Task: estimate the GGA-PBEsol result for the ferroelectric orthorhombic HfO2 (1 0 0) surface (5.2 Å film).
Answer: ionization potential (IP) 7.39 eV

Task: estimate the MACE-MPA-0 (machine-learned potential) result for ZrTi2Si3O12 (P1).
Answer: transverse elastic wave velocity in the polycrystal 2.099 km s⁻¹ and Debye temperature (elastic) 270.4 K

Q: What does GGA-PBEsol give for a neutral Sr vacancy in Sr2HfTiO6 (I4/m) (40-atom cell, from the pure elements)?
A: The ΔE_f is 8.86 eV.

Q: What does optB88-vdW give for Ta2WMoP4 (Cm) (remark: doubtful: it includes the strain energy of another functional's geometry)?
A: The formation energy from the elements is -0.69 eV atom⁻¹.

Measurements on the (110) surface of ZnTe (F-43m) find an ionisation energy of 5.75 eV ((110) face).
Q: What does GGA-PBE give for the cubic ZnTe (1 1 0) surface (12.9 Å film)?
A: The ionization potential (IP) is 5.10 eV.

Q: What does HSE give for cubic Na6O2BrCl (Fm-3m)?
A: The calculated widest gap in the density of states around E_F is 3.540 eV and the calculated electronic gap between occupied and empty levels is 3.540 eV.

Q: What does r²SCAN give for the (0001) surface of dhcp Al (P63/mmc) (16.2 Å film)?
A: The ⟨d_NN⟩ is 2.822 Å, the film thickness (nucleus to nucleus) is 14.00 Å and the minimum atomic pair distance r_min is 2.822 Å.

Q: What does GGA-PBE give for the (100) surface of LaSbTe (P4/nmm) (8.8 Å film)?
A: The ionization potential (IP) is 4.43 eV.

Q: What does r²SCAN give for the rhombohedral NaLaOSe (11-20) surface (R3m) (16.0 Å film)?
A: The calculated lowest direct bandgap is 2.122 eV.

Q: What does GGA-PBEsol give for a neutral hafnium vacancy in tetragonal HfTiO4 (P-421m) (24-atom cell)?
A: The net spin magnetization integrated over the cell is 3.969 Bohr magnetons and the highest spin moment of any atom is 0.726 Bohr magnetons.

Task: estimate the r²SCAN result for tetragonal Nb2Cr2CN (P4mm).
Answer: formation energy from the elements -0.56 eV atom⁻¹

As measured, undoped SiO2 (phase not stated) has a band gap of 9.0 eV (300 K).
Q: What does HSE06@PBE give for a neutral O vacancy (site 3 of 5) in coesite (SiO2) (C2/c) (24-atom cell)?
A: The calculated widest gap in the density of states around E_F is 6.319 eV and the calculated electronic gap between occupied and empty levels is 6.319 eV.

Q: What does PBE+D3(BJ) give for an ultrathin sheet of hexagonal NbSe2 (P63/mmc) (2 layers)?
A: The energy of cleavage is 0.68 J m⁻².

Task: estimate the PET-MAD-S 1.6 (machine-learned potential) result for the rhombohedral TiHfCN (11-20) surface (R3m) (7.8 Å film).
Answer: surface energy γ 3.55 J m⁻²

Task: estimate the GGA-PBEsol result for lead incorporated on the scandium sublattice in rhombohedral ScIn2AlO6 (R3) (1 in 4).
Answer: energy of substitution 7.48 eV

Q: What does WC give for antimony incorporated on the tellurium sublattice (6-fold site) in a sheet of Bi2Te3 (1 in 21) (remark: doubtful)?
A: The net spin magnetization integrated over the cell is 0.083 Bohr magnetons and the highest spin moment of any atom is 0.031 Bohr magnetons.

Task: estimate the GGA-PBEsol result for the monoclinic ZrTa2C3 (1 0 0) surface (P21/m) (16.6 Å film).
Answer: near-Fermi-level density of states (DOS, window half-width ≈ 0.2 eV) 0.302 states/eV per atom

Q: What does GGA-PBEsol give for hexagonal SiGeO4 (P63mc)?
A: The cell volume per atom is 19.3 Å3/atom.

Q: What does LDA give for the trigonal MgAl2 (11-20) surface (P-3m1) (4.4 Å film)?
A: The work function is 4.01 eV.

Task: estimate the HSE03 result for zinc incorporated on the lithium sublattice in cubic LiAg3I4 (P-43m) (1 in 4) (remark: doubtful).
Answer: net spin magnetization integrated over the cell 1 Bohr magnetons

Q: What does GGA-PBE give for the (11-20) surface of MgCdZnO3 (P3m1) (4.7 Å film)?
A: The EA is 4.27 eV.

Experiment gives Na2SrGeS4 (trigonal) a band gap of 3.8 eV.
Task: estimate the LDA result for tetragonal Na2SrGeS4 (I-42m).
Answer: calculated electronic band gap 2.33 eV

Q: What does GGA-PBEsol give for strontium incorporated on the calcium sublattice in cubic CaNiH3 (Pm-3m) (1 in 8) (remark: doubtful)?
A: The near-Fermi-level density of states (DOS, window half-width ≈ 0.4 eV) is 0.198 states/eV per atom.

Task: estimate the GGA-PBE result for the (001) surface of Ru2Rh (C2/c) (4.2 Å film).
Answer: work function 5.20 eV